C2H3CuN4S (P21/c): calculated and measured properties

Volume
- calculated, r2SCAN+rVV10: 10.25 Å³/atom
- expt.: 11.15 Å³/atom (296 K, diffraction)